Calculated properties

1. TiMnO4 in No. 14, +2% biaxial strain in the (001) plane, other dimensions held: DFT-PBEsol net spin moment 0.00 Bohr magnetons per atom
2. UCuAs2 in No. 129: optB88-vdW net spin moment 0.52 Bohr magnetons per atom [measured: saturation moment per atom 0.3175 μB (single crystal, magnetisation)]
3. PbCoF4 in No. 12: PBEsol+SOC net spin moment 0.50 Bohr magnetons per atom
4. URh2Pb2 in No. 139: HISS net spin moment 0.00 Bohr magnetons per atom
5. Na2CuSbS4 in No. 25: DFT-PBEsol (remark: doubtful: it relaxed to a cell whose proportions differ from the given one's by over 8%) net spin moment 0.08 Bohr magnetons per atom
6. Fe7Co in No. 139: DFT (LDA) net spin moment 2.07 Bohr magnetons per atom
7. Co2MnNi6 in No. 12: r2SCAN+rVV10 net spin moment 1.27 Bohr magnetons per atom
8. Mn2Zr2CSi2 in I4/mmm: DFT-HSE06 net spin moment 1.07 Bohr magnetons per atom
9. cubic CaVO3: r2SCAN+rVV10 (remark: doubtful: the smearing may have much effect on the result) net spin moment 0.19 Bohr magnetons per atom
10. TiPt3SiGe in No. 187: DFT-r2SCAN net spin moment 0.11 Bohr magnetons per atom
11. Ni12In2AlGa in No. 139, -2.4% biaxial strain in the (001) plane: TM net spin moment 0.20 Bohr magnetons per atom
12. Fe6CoNi5 in P2/m, at 9 GPa: DFT-PBEsol net spin moment 1.58 Bohr magnetons per atom
13. thortveitite-type Mn2V2O7, -2.4% biaxial strain in the (001) plane, other dimensions held: WC+U net spin moment 0.91 Bohr magnetons per atom
14. Co2Ni3 in No. 12: MS0 net spin moment 1.16 Bohr magnetons per atom
15. CsVCl3 in No. 194: M06-SX (remark: doubtful: the run may have ended in a false, metastable or unconverged electronic or spin state) net spin moment 0.50 Bohr magnetons per atom
16. MoIr3Co2 in No. 12: DFT-PBEsol net spin moment 0.32 Bohr magnetons per atom